Calculated properties

the copper aluminum telluride CuAlTe₂ [Pm] (at 1 GPa) was studied in HSE06+D3 (remark: doubtful; without LO-TO splitting), where its highest phonon wavenumber at q = 0 (without LO–TO splitting) equals 360 1/cm.

ZrTaFe₂ intermetallic [P4/mmm] (keeping the ZrTaRu₂ lattice) was studied in SevenNet-0 (machine-learned potential) (remark: without LO-TO splitting), where its highest phonon wavenumber at q = 0 (without LO–TO splitting) equals 152 1/cm.

Ti₂Mo₂Ru intermetallic [I4/mmm] was studied in DFT-r2SCAN (remark: without LO-TO splitting), where its highest phonon wavenumber at q = 0 (without LO–TO splitting) equals 338 1/cm.

HgTaPd intermetallic [P4/nmm] was studied in DFT-r2SCAN (remark: without LO-TO splitting), where its highest phonon wavenumber at q = 0 (without LO–TO splitting) equals 202 1/cm.

Ba3TiSe5 [I4/mcm] (on the lattice of Ba3SiSe5) was studied in MACE-MPA-0+D3(BJ) (machine-learned potential) (remark: without LO-TO splitting), where its highest phonon wavenumber at q = 0 (without LO–TO splitting) equals 361 1/cm.

SrCdSi [P63/mmc] (on the lattice of SrZnSi) was studied in DFT-HSE06 (remark: without LO-TO splitting), where its highest phonon wavenumber at q = 0 (without LO–TO splitting) equals 344 1/cm.

BaIrZnIn intermetallic [R3m] was studied in DFT-PBEsol (remark: without LO-TO splitting), where its highest phonon wavenumber at q = 0 (without LO–TO splitting) equals 197 1/cm.

Cd₄Hg₂Se₂TeS₃ [C2] was studied in Stillinger-Weber (force field) (remark: without LO-TO splitting), where its highest phonon wavenumber at q = 0 (without LO–TO splitting) equals 356 1/cm.

Within DFT-PBEsol, the scandium indium nitride Sc₂InN₃ [P2/m] (remark: without LO-TO splitting) is found to have a highest phonon wavenumber at q = 0 (without LO–TO splitting) of 624 1/cm.

Within PET-OMat-S (machine-learned potential), CaZrBi₂ intermetallic [R3̄m] (-1.2% uniaxial strain parallel to [11̄00]) (remark: without LO-TO splitting) is found to have a highest phonon wavenumber at q = 0 (without LO–TO splitting) of 173 1/cm.

Within PET-OMat-S (machine-learned potential), Co2ZrGe2 [I4/mmm] (+0.8% biaxial strain in the (110) plane) (remark: without LO-TO splitting) is found to have a highest phonon wavenumber at q = 0 (without LO–TO splitting) of 321 1/cm.

Within MACE-MPA-0 (machine-learned potential), the strontium calcium hafnium oxide SrCaHf₂O₆ [Imm2] (remark: without LO-TO splitting) is found to have a highest phonon wavenumber at q = 0 (without LO–TO splitting) of 776 1/cm.

Measurements on unstrained BN (zinc blende, F-43m) find a highest zone-centre phonon of 1055 cm⁻¹ (UV Raman). c-BN (under uniaxial strain of +3.6% in the [001] direction, other dimensions fixed) was studied in PET-OMAD-S (machine-learned potential) (remark: without LO-TO splitting), where its highest phonon wavenumber at q = 0 (without LO–TO splitting) equals 1008 1/cm.

Within DFT-PBEsol, AgPbSeF [P4/nmm] (remark: without LO-TO splitting) is found to have a highest phonon wavenumber at q = 0 (without LO–TO splitting) of 247 1/cm.

Within PET-OMat-S (machine-learned potential), Hf₄IrAu intermetallic [P4/mmm] (under uniaxial strain of +3% in the [001] direction, other dimensions fixed) (remark: without LO-TO splitting) is found to have a highest phonon wavenumber at q = 0 (without LO–TO splitting) of 161 1/cm.

Within MACE-MPA-0 (machine-learned potential), the indium aluminum oxide In₃AlO₆ [P6̄m2] (remark: without LO-TO splitting) is found to have a highest phonon wavenumber at q = 0 (without LO–TO splitting) of 702 1/cm.

ZnCu₂GeTeSe₃ [Cm] was studied in DFT-r2SCAN (remark: without LO-TO splitting), where its highest phonon wavenumber at q = 0 (without LO–TO splitting) equals 254 1/cm.

SrCa₂NAs [P4/mmm] was studied in DFT-PBEsol (remark: without LO-TO splitting), where its highest phonon wavenumber at q = 0 (without LO–TO splitting) equals 337 1/cm.

Within r2SCAN+D3(BJ), IO₂F [Cc] (+2% (010) biaxial strain) (remark: doubtful: it relaxed to a cell whose proportions differ from the given one's by over 8%; without LO-TO splitting) is found to have a highest phonon wavenumber at q = 0 (without LO–TO splitting) of 892 1/cm.

Within DFT (LDA), kesterite-type Cu₂ZnGeTe₄ (+2% uniaxial strain parallel to [100]) (remark: without LO-TO splitting) is found to have a highest phonon wavenumber at q = 0 (without LO–TO splitting) of 212 1/cm.

Measurements on HfS2 (P-3m1) at ambient pressure find a highest zone-centre phonon of 336 cm⁻¹ (single crystal, Raman scattering). CdI2-type HfS₂ (at 1 GPa) was studied in rVV10 (remark: without LO-TO splitting), where its highest phonon wavenumber at q = 0 (without LO–TO splitting) equals 329 1/cm.

TaTi₂SiC₄ [P3m1] (at 4.5 GPa) was studied in DFT-PBEsol (remark: without LO-TO splitting), where its highest phonon wavenumber at q = 0 (without LO–TO splitting) equals 746 1/cm.

Within MACE-MPA-0 (machine-learned potential), the barium lanthanum oxide Ba₃LaO₄ [I4/mmm] (remark: without LO-TO splitting) is found to have a highest phonon wavenumber at q = 0 (without LO–TO splitting) of 288 1/cm.

Within PET-MAD-S 1.6 (machine-learned potential), the niobium aluminum carbide Nb₂AlC [R3̄m] (-1.5% (0001) biaxial strain) (remark: without LO-TO splitting) is found to have a highest phonon wavenumber at q = 0 (without LO–TO splitting) of 639 1/cm.

MnPtCu2 [I4/mmm] was studied in DFT-PBEsol (remark: without LO-TO splitting), where its highest phonon wavenumber at q = 0 (without LO–TO splitting) equals 246 1/cm.

When La2O3 (P-3m1) is measured, the highest zone-centre phonon is 408 cm⁻¹ (single crystal, Raman spectroscopy). the lanthanum oxide La₂O₃ [R3̄c] was studied in DFT-PBEsol (remark: without LO-TO splitting), where its highest phonon wavenumber at q = 0 (without LO–TO splitting) equals 509 1/cm.

Within MACE-MPA-0 (machine-learned potential), the indium gallium yttrium antimonide InGaY₄Sb₆ [Cm] (remark: without LO-TO splitting) is found to have a highest phonon wavenumber at q = 0 (without LO–TO splitting) of 170 1/cm.

Within DFT-r2SCAN, MnPtCoNi₅ intermetallic [P4/mmm] (remark: without LO-TO splitting) is found to have a highest phonon wavenumber at q = 0 (without LO–TO splitting) of 272 1/cm.

the barium silver bismuth selenide BaAgBiSe₃ [P2₁/m] was studied in DFT-r2SCAN (remark: without LO-TO splitting), where its highest phonon wavenumber at q = 0 (without LO–TO splitting) equals 160 1/cm.

Within DFT-r2SCAN, PbHg₄Se₂Te₃ [R3m] (remark: without LO-TO splitting) is found to have a highest phonon wavenumber at q = 0 (without LO–TO splitting) of 152 1/cm.

B₃PAsSb [Cm] (-1.6% uniaxial strain parallel to [100]) was studied in DFT-r2SCAN (remark: without LO-TO splitting), where its highest phonon wavenumber at q = 0 (without LO–TO splitting) equals 784 1/cm.

Within DFT-PBEsol, Ga₂AlN₂As [Imm2] (remark: without LO-TO splitting) is found to have a highest phonon wavenumber at q = 0 (without LO–TO splitting) of 640 1/cm.